Computed values

r2SCAN+U predicts that Ba₂CaMoO₆ (I4/m) has a volume of 14.8 Å³ per atom. As measured, Ba2CaMoO6 (Fm-3m) has a volume of 14.71 Å³/atom (diffraction).
PBEsol predicts that a (1 3 1) slab of ZnZr₄N₆ (C2/m) has a surface energy of 1.15 J/m².
HSE06 gives BaBe₈As₂P₄ (Immm) a calculated band gap of 0.39 eV.
HSE06, of the electrons alone, at long wavelengths predicts that tetragonal PbTiO3 (P4mm) has a birefringence of 0.007 and a refractive index of 2.288. Experiment gives PbTiO3 (P4mm) a refractive index of 2.668 (ceramic, at 633 nm, 300 K, ellipsometry).
HSE06 predicts that SbOSe (C2/m) has a calculated band gap of 1.02 eV.
r2SCAN gives a (0 0 1) slab of Rb₂KBi₃O₉ (P4/mmm) a surface energy of 0.66 J/m².
r2SCAN predicts that Hf2Ir (Fd-3m) has a mean ε2 of the transitions between bands from 800 to 2500 nm of 35.0, a mean absorption of a small sphere in water from 700 to 1350 nm of 4.1 μm² per μm³ and a mean absorption of a small sphere in water from 400 to 700 nm of 11.0 μm² per μm³.
PBEsol+U gives Mn₇Ti₂O₁₈ (C2/m) (remark: without LO-TO splitting) a highest zone-center phonon of 785 cm⁻¹.